## portlandite Ca(OH)2
B3LYP results
bulk modulus: 25 GPa
measured: bulk modulus 32.4 GPa (trigonal portlandite (brucite group), single crystal, Brillouin spectroscopy)

## TaCl3 (tantalum chloride) (space group C2/m)
DFT-PBEsol results
a-axis lattice constant: 6.119 Å
c-axis lattice parameter: 6.766 Å
β angle: 104.47 deg

## RbCuZrSe3 (space group Cmcm)
vdW-DF-cx results
ΔHf: -1.15 eV per atom

## Cr3B4 (space group Immm)
BEEF-vdW results
Cr spin moment: 0.00 Bohr magnetons

## ZrSnS3 (zirconium tin sulfide) (space group Pnma)
r2SCAN+D3 results
atomic volume: 23.9 Å3/atom
measured: volume 23.63 Å³/atom (295 K, diffraction)

## rock-salt RbF
BLYP results
bulk modulus: 23 GPa
measured: bulk modulus 26.7 GPa (ultrasonic)

## Heusler Co2FeGa
DFT-PBE results
a-axis lattice constant: 5.720 Å
measured: a = 5.737 Å

## Y3Ga5O12 (yttrium gallium oxide) (space group Ia-3d)
LAK results
C33: 284 GPa
C44: 97.4 GPa
C66: 97.4 GPa
measured: C44 95.5 GPa (garnet, single crystal, 300 K)

## MnAl2O4 spinel (space group Fd-3m)
rVV10 results
remark: in its own antiferromagnetic order
net magnetization: 0.00 Bohr magnetons per atom

## BaPd(IO3)4 (space group P1)
BLYP results
a-axis lattice constant: 6.259 Å
b lattice parameter: 7.741 Å
c-axis lattice parameter: 8.442 Å
α: 105.55 deg
β angle: 96.06 deg
lattice angle γ: 112.20 deg

## TiBe12 (space group I4/mmm)
optB88-vdW results
net magnetization: 0.00 Bohr magnetons per atom

## CsBi3Se5 (space group Pnma)
r2SCANh results
atomic volume: 33.2 Å3/atom
measured: volume 32.86 Å³/atom (293 K, diffraction)

## rock-salt AgF (space group Fm-3m)
r2SCANh results
TO phonon frequency at Γ: 190 cm^-1
measured: zone-centre TO phonon 5.1 THz, or 170 cm⁻¹ (NaCl structure)

## MgGa2S4 (magnesium gallium sulfide) (space group C2/c)
r2SCANh results
atomic volume: 21.0 Å3/atom
measured: volume 20.81 Å³/atom (diffraction)

## Ag6Mo10O33 (silver molybdenum oxide) (space group P-1)
DFT-PBE results
remark: it relaxed far from the starting structure
calculated Eg (direct): 1.96 eV

## L12 FePd3
vdW-DF3-opt2 results
Fe spin moment: 3.29 Bohr magnetons
Pd spin moment: 0.35 Bohr magnetons
measured: ordered moment 2.86 μB (for Fe, ordered alloy, neutron diffraction), ordered moment 0.34 μB (Cu3Au type, for Pd)